1. W3Se4STe [Cm], at 2 GPa: PET-MAD-S 1.6+D3(BJ) (machine-learned potential) average volume per atom 20 A^3/atom
2. Cr₃Ni₂ [P4/mmm, No. 123]: DFT-PBEsol (remark: doubtful) average volume per atom 11 A^3/atom
3. C₂F₆S [P2₁/m, No. 11]: GW (G₀W₀@HSE06) theoretical smallest direct gap 9.324 eV
4. PbCd₂ZnSe₄ [Cm, No. 8], (010) plane strained biaxially by +1.6%, remaining dimensions unchanged: DFT-PBEsol E_strain 3.919 meV/atom, ⟨σ∥⟩ (tension positive) 1.498 GPa
5. MgCd₂HgS₄ [I4̄2m, No. 121], +0.8% [100] uniaxial strain: PBE0-1/3 strong-absorption onset (α = 10 μm⁻¹) 4.139 eV, spectral reflectance at 589 nm 14.21 %, RI at 589 nm 2.210, extinction coefficient κ (λ = 589 nm) 0.000, RI at 193 nm 2.362, extinction coefficient κ (λ = 193 nm) 0.682
6. Rb2AuCuTe2 [C2/m]: SCAN theoretical smallest direct gap 1.663 eV
7. C8H12O4 [P-1], at 2 GPa: r²SCAN+D3(BJ) theoretical energy gap 3.6 eV
8. InGa₃PSb₃ [Amm2, No. 38], +1.5% (100) biaxial strain: DFT (r2SCAN) strong-absorption onset (α = 10 μm⁻¹) 1.522 eV, spectral reflectance at 589 nm 40.85 %, RI at 589 nm 4.147, RI at 193 nm 0.909, extinction coefficient κ (λ = 193 nm) 2.352
9. CuCrO2 [P63/mmc], +0.75% biaxial strain in the (0001) plane: DFT (r2SCAN) max. atomic spin moment ms 2.750 Bohr magnetons; vs expt.: unstrained CuCrO2 (R-3m): ordered moment 2.8 μB (single crystal, for Cr, 5 K, neutron diffraction)
10. W₂Rh₂CoAl₅ [P1, No. 1], ordered variant in Cm: hybrid DFT (HSE06) (remark: doubtful: it includes the strain energy of another functional's geometry) energy relative to the ordered C2/m structure 3.695 meV/atom
11. CoNi2Cu3Al6 [Pm]: DFT (r2SCAN) average volume per atom 12 A^3/atom
12. Ta₂VSiC₄ [P3m1, No. 156]: DFT-PBEsol average volume per atom 12 A^3/atom